DFT results

NbSe2Br2 (C2/m), biaxial ε∥ = +3.6%, (001) plane | PBE+D3(BJ) | volume: 26.5 Å³ per atom [experiment: unstrained NbSe2Br2 (C2/m): volume 25.58 Å³/atom (293 K, diffraction)]
Cd3S2Te (P3m1), biaxial ε∥ = -1%, (0001) plane | Stillinger-Weber (force field) | lowest optical phonon at the zone centre (negative if imaginary): 58.43 cm⁻¹
rhombohedral BiFeO3 (R3c), -2.25% biaxial strain in the (0001) plane | DFT-PBE | largest spin moment on one atom: 3.674 μB | energy relative to the unstrained cell: 12.13 meV/atom | mean in-plane stress, positive in tension: -6.657 GPa [experiment: unstrained BiFeO3 (rhombohedrally distorted perovskite, R3c): ordered moment 4.11 μB (single crystal, for Fe)]
AuCuSn2 (Pmma) | DFT-PBE | volume: 21.7 Å³ per atom
TiSiC2 (Pm) | DFT-PBE | formation energy: -0.14 eV per atom
InSbSe3, free-standing 2D crystal | RPBE | calculated band gap: 0.00 eV
YNi4B (P6/mmm), +3% [11-20] uniaxial strain, lateral dimensions fixed | DFT-PBE | calculated band gap: 0.00 eV [experiment: unstrained YNi4B (P6/mmm): band gap 0 eV (a metal, no gap)]
ordered Sn0.0625Si0.4375Ge0.5 (P-4m2), shear strain of +1.5% between the [001] and [100] directions | DFT-PBEsol | mean distance to the nearest neighbour: 2.418 Å | shortest distance from Si to its first shell of neighbours: 2.398 Å | longest distance from Si to its first shell of neighbours: 2.426 Å
PrCoB3C (Pbam) | DFT-PBE | formation energy: -0.26 eV per atom
Hg3Zn3TeS2Se3 (P31m) | DFT-PBE | bulk modulus: 48 GPa
Li2NbBiO6 (R3), biaxial ε∥ = -1%, (0001) plane | DFT-PBE | mean electron effective mass: 0.65 electron masses
CuAu-ordered GaInSb2 (P-4m2), at 4 GPa | revPBE+D3(BJ) | calculated band gap: 0.17 eV [experiment: Ga0.5In0.5Sb (alloy, F-43m) at ambient pressure: band gap 0.34 eV]
Ba2RuNbO6 (P4/mmm), biaxial ε∥ = +3%, (001) plane | DFT-r2SCAN | net magnetic moment: 0.13 μB per atom
ScSbSeTe2, free-standing 2D crystal | MACE-MPA-0+D3(BJ) (machine-learned potential) | formation energy: -0.70 eV per atom
TaWMo2S8 (Imm2) | r2SCAN+D3(BJ) | calculated band gap: 0.00 eV
huebnerite manganese tungstate, biaxially strained by +4.5% in the (100) plane, cell otherwise fixed | DFT-PBEsol | hole mass (harmonic mean over directions): 1.125 m_e | largest spin moment on one atom: 4.324 μB | energy relative to the unstrained cell: 41.05 meV/atom | mean in-plane stress, positive in tension: 11.97 GPa [experiment: MnWO4 (P2/c): ordered moment 4.6 μB (for Mn, at a low temperature, by neutron powder diffraction, on a polycrystal)]
Cu2HgHfS4 (I-42m) | DFT-PBEsol | bulk modulus: 79 GPa
ordered W0.5Mo0.5Te2, free-standing 2D crystal | rSCAN | calculated band gap: 1.27 eV
NbWMo2S5Se3, free-standing 2D crystal, +1% in-plane biaxial strain | DFT-PBE | mean distance to the nearest neighbour: 2.458 Å | height between the outermost atoms: 3.450 Å | shortest distance from Mo to its first shell of neighbours: 2.423 Å | longest distance from Mo to its first shell of neighbours: 2.569 Å
wurtzite zinc sulfide (P6_3mc) | revPBE+D3(BJ) | formation energy: -0.92 eV per atom [experiment: ZnS (sphalerite, F-43m): formation enthalpy -208.2 kJ/mol (298 K)]
Ta5B6 (Cmmm) | DFT-PBEsol | formation energy: -0.85 eV per atom
BaMnSbBi (I4/mmm) | DFT-PBE | elastic Debye temperature: 192.1 K
Ta3WO8 (Cmmm) | DFT-PBEsol | formation energy: -2.45 eV per atom
ordered CdS0.75Te0.25 (R-3m) | DFT-PBEsol | lowest optical phonon at the zone centre (negative if imaginary): 49.05 cm⁻¹